revPBE+D3 run on rocksalt EuSe [Fm-3m] finished: volume = 27 Å^3/atom; vs experiment: volume 29.66 Å³/atom (diffraction)
PBEsol run on C15 HfCo2 finished: cell parameter a = 6.773 angstrom; vs experiment: a = 6.898 Å (diffraction)
PBE+D3 run on bcc Fe [Im-3m] finished: volume = 11 Å^3/atom; vs experiment: volume 11.77 Å³/atom (300 K, diffraction)
B3LYP run on NaOsO3 [Pnma] finished: cell parameter a = 5.415 angstrom, b lattice parameter = 7.619 angstrom, lattice parameter c = 5.359 angstrom; vs experiment: a = 5.384, b = 7.58, c = 5.328 Å (synchrotron powder XRD, on the paper's own axes)
vdW-DF-cx run on η-TiNi3 [P63/mmc] finished: elastic tensor component C33 = 397 GPa, elastic tensor component C44 = 92.2 GPa, elastic tensor component C66 = 112 GPa
revPBE+D3 run on monoclinic ZrO2 finished: elastic tensor component C33 = 197 GPa, elastic tensor component C44 = 84.6 GPa, elastic tensor component C66 = 127 GPa
r²SCANh run on rock-salt EuS [Fm-3m] finished: total magnetic moment per atom = 3.5 μB per atom; vs experiment: saturation moment per atom 3.44 μB (NaCl type, 0 K)
r²SCAN+D4 run on eulytite (Bi4Si3O12) finished: elastic tensor component C33 = 152 GPa, elastic tensor component C44 = 54.7 GPa, elastic tensor component C66 = 54.7 GPa
optB86b-vdW run on BiCu3S3 [P212121] finished: calculated bandgap = 0.6 eV; vs experiment: optical gap 1.4 eV (direct forbidden Tauc fit, optical absorption)
vdW-DF-cx run on stannite Cu2CdSnSe4 [I-42m] finished: ΔEf = -0.3 eV per atom
rVV10 run on pyrite-type NiSe2 [Pa-3] finished: volume = 18 Å^3/atom; vs experiment: volume 17.65 Å³/atom (diffraction)
HSEsol run on hcp Re finished: G (polycrystalline average) = 203 GPa, isotropic Young's modulus = 526 GPa, isotropic Poisson's ratio = 0.292, elastic tensor component C11 = 734 GPa, elastic tensor component C12 = 293 GPa, elastic tensor component C13 = 238 GPa; vs experiment: shear modulus 179 GPa (hcp, 298 K), Young's modulus 480 GPa, Poisson's ratio 0.3 (hcp), C11 644.5 GPa (hexagonal, single crystal, 293 K, ultrasonic), C12 275.3 GPa (hexagonal, single crystal, 298 K), C13 195.9 GPa (hexagonal, single crystal, 293 K, ultrasonic)
PBE run on Rb3Ta2AsS11 [Cc] finished: ΔEf = -0.9 eV per atom
HSE06+D3 run on KAsSe2 [Cc] finished: volume = 29 Å^3/atom; vs experiment: KAsSe2 (P1): volume 30.79 Å³/atom (diffraction)
RPA run on B1 ZrC, on the r2SCAN structure finished: bulk elastic modulus = 231 GPa; vs experiment: bulk modulus 206 GPa (298 K)
LDA run on cubic CsPbCl3 finished: G (polycrystalline average) = 10.7 GPa, isotropic Young's modulus = 28.6 GPa, isotropic Poisson's ratio = 0.338, elastic tensor component C11 = 70.8 GPa, elastic tensor component C12 = 8.8 GPa, elastic tensor component C13 = 8.8 GPa; vs experiment: shear modulus 5.67 GPa (cubic perovskite, 323 K, Hill average of single-crystal constants, pulse ultrasonic elastic constants), Poisson's ratio 0.373 (cubic perovskite, 323 K, Hill average of single-crystal constants, pulse ultrasonic elastic constants)